NaNiO2 (P21/c), +1% biaxial strain in the (001) plane | DFT (PBEsol) | volume: 10 Å³ per atom [observed: unstrained NaNiO2 (C2/m): volume 9.98 Å³/atom (diffraction)]
WGeSi (I4mm), +3% biaxial strain in the (001) plane | PET-MAD-S 1.6 (machine-learned potential) | volume: 15 Å³ per atom
Zr2As3PS12 (Pm) | DFT (PBE) | volume: 28 Å³ per atom
NiAs-type BaO (P63/mmc), biaxial ε∥ = +0.5%, (0001) plane | rigid-ion Morse (force field) | volume: 21 Å³ per atom
ZrPtSi (Pnma) | DFT (PBEsol) | volume: 16 Å³ per atom [observed: volume 16.17 Å³/atom (295 K, diffraction)]
NaLaZr2O6 (Pmma), Pmma order with 67% unlike pairs | MACE-MPA-0 (machine-learned potential) | volume: 14 Å³ per atom
LiTaTeO6 (Imma) | MACE-MPA-0 (machine-learned potential) | volume: 15 Å³ per atom
hcp Ti | EAM (force field) | volume: 18 Å³ per atom [observed: volume 17.66 Å³/atom (diffraction)]
ZrTi3Si3Ge (Pm) | MACE-MPA-0 (machine-learned potential) | volume: 16 Å³ per atom
ordered InSb0.75P0.25 (P-43m) | r2SCAN meta-GGA | volume: 33 Å³ per atom
PbSbAsO6 (P312) | r2SCAN meta-GGA | volume: 14 Å³ per atom
InGa2AlSb4 (P1), P1-ordered, unlike-pair fraction 80% | PET-OMat-S (machine-learned potential) | volume: 32 Å³ per atom
TaW2O8 (Amm2), +1.6% uniaxial strain parallel to [010] | PET-OMat-S (machine-learned potential) | volume: 12 Å³ per atom
ordered Mg0.5Zn0.5O (I-42d) | rigid-ion Morse (force field) | volume: 12 Å³ per atom
ScInO3 (R3c), at a pressure of 9 GPa | MACE-MPA-0+D3(BJ) (machine-learned potential) | volume: 12 Å³ per atom
ordered SnS0.5Se0.5 (P4/mmm), -1.6% uniaxial strain parallel to [100] | DFT (PBEsol) | volume: 25 Å³ per atom
InS (Fm-3m) | DFT (PBE) | volume: 23 Å³ per atom [observed: InS (Pnnm): volume 23.29 Å³/atom (diffraction)]
ordered Hf0.5Zr0.5 (P-6m2), at a pressure of 1.5 GPa | DFT (PBEsol) | volume: 22 Å³ per atom
Na3AsS3 (R3c) | DFT-LDA | volume: 20 Å³ per atom [observed: Na3AsS3 (P213): volume 22.45 Å³/atom (diffraction)]
In2GaAl3N6 (Cm), -1.5% biaxial strain in the (001) plane | DFT (PBEsol) | volume: 12 Å³ per atom
LuTaO4 (P-4m2), at 3 GPa | DFT (PBEsol) | volume: 11 Å³ per atom [observed: LuTaO4 (P2/c) at ambient pressure: volume 11.92 Å³/atom (diffraction)]
CoAuAl6 (P-6m2) | DFT (PBE) | volume: 16 Å³ per atom
B2 MgAg | EAM (force field) | volume: 20 Å³ per atom [observed: volume 18.16 Å³/atom (diffraction)]
φ-AgIn2 (I4/mcm), +3.6% biaxial strain in the (100) plane | DFT (PBEsol) | volume: 22 Å³ per atom [observed: unstrained AgIn2 (I4/mcm): volume 22.17 Å³/atom (diffraction)]
Ca2AgIn (Amm2) | DFT (PBEsol) | volume: 27 Å³ per atom
B2 LuIr (Pm-3m), biaxial ε∥ = +1%, (001) plane | MS2 | volume: 18 Å³ per atom [observed: unstrained LuIr (Pm-3m): volume 18.50 Å³/atom (diffraction)]
Ga4N3P (P3m1) | DFT (PBEsol) | volume: 13 Å³ per atom
Hg2Pb (Fd-3m) | PET-OMat-S (machine-learned potential) | volume: 28 Å³ per atom
ordered Sb2S1.5Te1.5 (C2/m), at a pressure of 2 GPa | PET-OMat-S+D3(BJ) (machine-learned potential) | volume: 27 Å³ per atom
ordered Ga0.5Al0.5Sb (P-4m2) | DFT-LDA | volume: 28 Å³ per atom
HgZnS2 (P3m1), +3% biaxial strain in the (11-20) plane | PET-OMat-S (machine-learned potential) | volume: 24 Å³ per atom
Pb2CdSeTe2 (P-3m1) | r2SCAN+SOC | volume: 31 Å³ per atom